| Crystal | Space group | Case | Functional | Remark | top zone-centre optical mode [cm-1] | lab value |
|---|---|---|---|---|---|---|
| Pd$_{2}$YGe$_{2}$ | I4/mmm | - | GAM | without LO-TO splitting | 260 | - |
| ordered Ba$_{0.5}$Ca$_{0.5}$NiSi | P4mm | - | r2SCAN meta-GGA | without LO-TO splitting | 357 | - |
| AlIn$_{2}$BAs$_{4}$ | Amm2 | +0.75% biaxial strain in the (001) plane | N12 | without LO-TO splitting | 522 | - |
| CuLaOS | P4/nmm | - | PET-OMAD-S (machine-learned potential) | without LO-TO splitting | 402 | - |
| MgB2SiO6 | R-3 | - | r2SCAN meta-GGA | without LO-TO splitting | 1266 | - |
| ordered K$_{1.5}$Na$_{0.5}$Se$_{2}$O$_{5}$ | Pm | on the lattice of K3NaS4O10 | DFT (PBEsol) | without LO-TO splitting | 870 | - |
| Au3Ag2 | C2/m | -2.4% biaxial strain in the (001) plane | r2SCAN meta-GGA | without LO-TO splitting | 161 | - |
| ordered Ba$_{0.75}$Ca$_{0.25}$Te | P4/mmm | - | DFT (PBEsol) | without LO-TO splitting | 156 | - |
| B1 SrO | - | -2.4% biaxial strain in the (110) plane | DFT (PBEsol) | without LO-TO splitting | 262 | unstrained SrO (Fm-3m): highest zone-centre phonon 224.2 cm⁻¹ (TO mode) |
| inverse Heusler SnRuMn$_{2}$ | - | -0.5% biaxial strain in the (111) plane | r2SCAN meta-GGA | without LO-TO splitting | 243 | - |
| YLiTe$_{2}$ | P$\bar{3}$m1 | - | DFT (PBEsol) | without LO-TO splitting | 297 | - |
| ordered AsSeBr$_{0.75}$Cl$_{0.25}$ | Cm | - | r²SCAN+D3(BJ) | without LO-TO splitting | 277 | - |
| GaSb | - | +2.4% biaxial strain in the (111) plane | r2SCAN meta-GGA | without LO-TO splitting | 219 | unstrained GaSb (zinc blende, F-43m): highest zone-centre phonon 225.6 cm⁻¹ (Raman scattering) |
| ZnCuPtSr | R3m | - | PET-OMat-S (machine-learned potential) | without LO-TO splitting | 210 | - |
| ZnYMgCa | P4mm | - | DFT (PBEsol) | without LO-TO splitting | 206 | - |
| NaBi2TaO6 | R3 | +1.5% biaxial strain in the (10-10) plane | DFT (PBEsol) | without LO-TO splitting | 707 | - |
| cubic FeBaO$_{3}$ | - | at 3 GPa | r2SCAN meta-GGA | without LO-TO splitting | 461 | - |
| RhInBr6 | C2 | - | HSE06+D3 | without LO-TO splitting | 265 | - |
| SrMn2Sn2 | I4/mmm | - | r2SCAN meta-GGA | without LO-TO splitting | 202 | - |
| CdHfO3 | Cmcm | - | MACE-MPA-0 (machine-learned potential) | without LO-TO splitting | 677 | - |
| Cu$_{2}$Ti$_{3}$ | I4/mmm | - | optPBE-vdW | without LO-TO splitting | 284 | - |
| SnZnGa$_{2}$N$_{4}$ | Pm | - | MACE-MPA-0+D3(BJ) (machine-learned potential) | without LO-TO splitting | 671 | - |
| HgRb$_{4}$Sb$_{2}$ | R$\bar{3}$m | - | r2SCAN meta-GGA | without LO-TO splitting | 187 | - |
| CdSnS2 | C2/m | on the lattice of PbSnS2 | DFT (PBEsol) | without LO-TO splitting | 212 | - |